3R-Se2Ta (R3m), nanosheet, 2 ML by DFT-LDA => WF 5.5 eV [measured: Se2Ta (P63/mmc): work function 5.5 eV (film, 4 layers, in-situ ultraviolet photoemission)]
Ca2N (R-3m), (11-20) surface, 8.9 Å film by r2SCAN meta-GGA => WF 2.3 eV [measured: Ca2N (R-3m): work function 2.6 eV (plane perpendicular to the anionic electron layer)]
CsCl-type AlPd, (110) surface plane, film 4.4 angstroms in thickness by RPBE => WF 4.7 eV
GaTe, neutral point defect Te_Ga in a sheet, 36-site supercell by DFT (PBE) => WF 4.5 eV
NiS4Zn (P2_1/c), (010) surface plane, film 5.7 angstroms in thickness by r2SCAN meta-GGA => WF 5.1 eV
Ga2Zr3 (P4/mbm), (100) surface plane, film 10.9 angstroms in thickness by r2SCAN meta-GGA => WF 3.7 eV
NiSi (Pmmn), (010) surface plane, film 9.8 angstroms in thickness by vdW-DF2 => WF 4.9 eV [measured: NiSi (Pnma): work function 4.82 eV]
TiAg3 (Pm-3m), (111) surface, 4.7 Å film by DFT-LDA => WF 4.6 eV
GeIrNiSi (Pmm2), (110) surface plane, film 6.8 angstroms in thickness by DFT-LDA => WF 4.9 eV
pyrite-type IrTe2, (001) surface plane, film 13.1 angstroms in thickness by vdW-DF-cx => WF 4.6 eV [measured: IrTe2 (P-3m1): work function 5.3 eV (single crystal, (001) face, 298 K, photoemission secondary-electron edge)]
Se4SnZr (P2/m), nanosheet, 1 ML by PBE+D3(BJ) => WF 5.8 eV
S3Se4Sn2TeTi2, nanosheet by DFT (PBEsol) (remark: doubtful) => WF 5.7 eV